{"formula": "Fe2Co2Ni", "sg": "I4mm", "xc": "revTPSS", "N(E) within ~0.2 eV of E_F [states/eV per atom]": 1.047, "degree of spin polarisation around E_F [%]": -71.98, "maximum local spin moment [μB]": 2.598}
{"formula": "SnHgSeTe", "sg": "Pmm2", "case": "+4.5% [010] uniaxial strain", "xc": "PBE+D3(BJ)", "N(E) within ~0.2 eV of E_F [states/eV per atom]": 0.267, "Fermi velocity averaged over the Fermi surface [10⁵ m/s]": 7.362, "uniaxial normal stress (compression negative) [GPa]": 3.329}
{"formula": "L11 PtCu", "sg": "R-3m", "xc": "DFT-LDA", "N(E) within ~0.2 eV of E_F [states/eV per atom]": 0.409, "Fermi velocity averaged over the Fermi surface [10⁵ m/s]": 7.626, "energy per atom referenced to the P3m1 structure [meV/atom]": -57.62}
{"formula": "MoCoGe", "sg": "P-62m", "case": "in the TiCoGe lattice", "xc": "GGA-PBEsol", "N(E) within ~0.2 eV of E_F [states/eV per atom]": 1.130, "degree of spin polarisation around E_F [%]": -15.36, "maximum local spin moment [μB]": 0.684}
{"formula": "MnGa2GeO6", "sg": "P-6m2", "xc": "GGA-PBEsol", "N(E) within ~0.2 eV of E_F [states/eV per atom]": 0.153, "degree of spin polarisation around E_F [%]": 24.63, "maximum local spin moment [μB]": 3.924}
{"formula": "NiCu3", "sg": "P4/mmm", "xc": "DFT-LDA", "N(E) within ~0.2 eV of E_F [states/eV per atom]": 0.522, "Fermi velocity averaged over the Fermi surface [10⁵ m/s]": 5.278}
{"formula": "Li2Cd2NP", "sg": "R3m", "xc": "GGA-PBEsol", "N(E) within ~0.2 eV of E_F [states/eV per atom]": 0.056}
{"formula": "B2 NiAl", "sg": "Pm-3m", "case": "at 4.5 GPa", "xc": "r²SCAN", "N(E) within ~0.2 eV of E_F [states/eV per atom]": 0.397, "Fermi velocity averaged over the Fermi surface [10⁵ m/s]": 7.193}
{"formula": "FeCoB", "sg": "Ima2", "xc": "GGA-PBEsol", "N(E) within ~0.2 eV of E_F [states/eV per atom]": 0.739, "degree of spin polarisation around E_F [%]": -24.52, "maximum local spin moment [μB]": 1.943}
{"formula": "zirconium ditelluride", "sg": "P-3m1", "case": "in the IrTe2 lattice", "xc": "DFT-LDA", "N(E) within ~0.2 eV of E_F [states/eV per atom]": 0.419, "Fermi velocity averaged over the Fermi surface [10⁵ m/s]": 4.500}
{"formula": "V2MnFe", "sg": "P4/mmm", "xc": "DFT-LDA", "N(E) within ~0.2 eV of E_F [states/eV per atom]": 1.007, "Fermi velocity averaged over the Fermi surface [10⁵ m/s]": 2.303, "degree of spin polarisation around E_F [%]": 39.89, "maximum local spin moment [μB]": 0.575}
{"formula": "NiFe", "sg": "Pm-3m", "measured": "NiFe (alloy, Fm-3m): ordered moment = 2.6 μB (for Fe, neutron diffuse scattering)", "xc": "r²SCAN", "N(E) within ~0.2 eV of E_F [states/eV per atom]": 1.299, "Fermi velocity averaged over the Fermi surface [10⁵ m/s]": 3.146, "degree of spin polarisation around E_F [%]": -78.82, "maximum local spin moment [μB]": 3.118}
{"formula": "Cr3CoAs4", "sg": "P2/m", "xc": "GGA-PBEsol", "N(E) within ~0.2 eV of E_F [states/eV per atom]": 0.762, "degree of spin polarisation around E_F [%]": -0.32, "maximum local spin moment [μB]": 2.363}
{"formula": "ScZr3Si4", "sg": "Imm2", "case": "+3% biaxial strain in the (001) plane", "xc": "rVV10", "N(E) within ~0.2 eV of E_F [states/eV per atom]": 0.501}
{"formula": "GdCo2Ge2", "sg": "I4/mmm", "xc": "GGA-PBEsol", "N(E) within ~0.2 eV of E_F [states/eV per atom]": 0.705, "maximum local spin moment [μB]": 6.793}
{"formula": "RbGaCuN2", "sg": "P-4m2", "xc": "DFT-LDA", "N(E) within ~0.2 eV of E_F [states/eV per atom]": 0.772}
{"formula": "TaNbAsP", "sg": "Imm2", "case": "at 5 GPa", "xc": "DFT-LDA", "N(E) within ~0.2 eV of E_F [states/eV per atom]": 0.155}
{"formula": "δ′-niobium nitride", "case": "+1.6% [1-100] uniaxial strain", "xc": "DFT-LDA", "N(E) within ~0.2 eV of E_F [states/eV per atom]": 0.303, "Fermi velocity averaged over the Fermi surface [10⁵ m/s]": 4.173}
{"formula": "CoO", "sg": "P42/mmc", "measured": "CoO (rock salt, Fm-3m): ordered moment = 3.8 μB (for Co)", "xc": "GGA-PBEsol", "N(E) within ~0.2 eV of E_F [states/eV per atom]": 1.102, "Fermi velocity averaged over the Fermi surface [10⁵ m/s]": 1.630, "degree of spin polarisation around E_F [%]": -61.67, "maximum local spin moment [μB]": 0.411}
{"formula": "Ti2Si3C3Sn2", "sg": "P3m1", "xc": "GGA-PBEsol", "N(E) within ~0.2 eV of E_F [states/eV per atom]": 0.577, "degree of spin polarisation around E_F [%]": 10.47, "maximum local spin moment [μB]": 0.287}
{"formula": "Ba3CaSb2O", "sg": "P4/mmm", "xc": "GGA-PBE", "remark": "doubtful", "N(E) within ~0.2 eV of E_F [states/eV per atom]": 0.161}
{"formula": "Ca2SnSb", "sg": "Amm2", "case": "under biaxial strain of +2.4% in the (010) plane", "xc": "GGA-PBEsol", "N(E) within ~0.2 eV of E_F [states/eV per atom]": 0.623, "Fermi velocity averaged over the Fermi surface [10⁵ m/s]": 4.811, "avg. in-plane stress (+ = tension) [GPa]": 1.734}
{"formula": "PbGeCO", "sg": "P3m1", "xc": "GGA-PBE", "remark": "doubtful", "N(E) within ~0.2 eV of E_F [states/eV per atom]": 0.152}
{"formula": "TaSiCSn", "sg": "Pmm2", "case": "under biaxial strain of -2.4% in the (001) plane", "xc": "GGA-PBE", "N(E) within ~0.2 eV of E_F [states/eV per atom]": 0.452, "Fermi velocity averaged over the Fermi surface [10⁵ m/s]": 4.537, "avg. in-plane stress (+ = tension) [GPa]": -5.937}
{"formula": "ordered Ta0.75Nb0.25C", "sg": "Cmmm", "case": "under biaxial strain of +2% in the (001) plane", "xc": "GGA-PBEsol", "N(E) within ~0.2 eV of E_F [states/eV per atom]": 0.340, "strain energy [meV/atom]": 17.31, "avg. in-plane stress (+ = tension) [GPa]": 12.65}
{"formula": "MgY2GeS6", "sg": "P-6m2", "xc": "GGA-PBEsol", "N(E) within ~0.2 eV of E_F [states/eV per atom]": 0.366}
{"formula": "kotulskite (palladium monotelluride)", "xc": "GGA-PBE", "N(E) within ~0.2 eV of E_F [states/eV per atom]": 0.488, "Fermi velocity averaged over the Fermi surface [10⁵ m/s]": 6.020}
{"formula": "Pt2PdTiSi4", "sg": "Pm", "xc": "revPBE", "N(E) within ~0.2 eV of E_F [states/eV per atom]": 0.587}
{"formula": "HfW3Si3Ge", "sg": "Pm", "xc": "r²SCAN", "N(E) within ~0.2 eV of E_F [states/eV per atom]": 0.398}
{"formula": "VNbO4", "sg": "Cmmm", "xc": "GGA-PBEsol", "N(E) within ~0.2 eV of E_F [states/eV per atom]": 0.564, "degree of spin polarisation around E_F [%]": 82.44}
{"formula": "Ta", "sg": "Im-3m", "xc": "revPBE+SOC", "N(E) within ~0.2 eV of E_F [states/eV per atom]": 1.353, "Fermi velocity averaged over the Fermi surface [10⁵ m/s]": 5.934}
{"formula": "Al2B2N3As", "sg": "Pmm2", "xc": "rev-vdW-DF2", "N(E) within ~0.2 eV of E_F [states/eV per atom]": 0.228}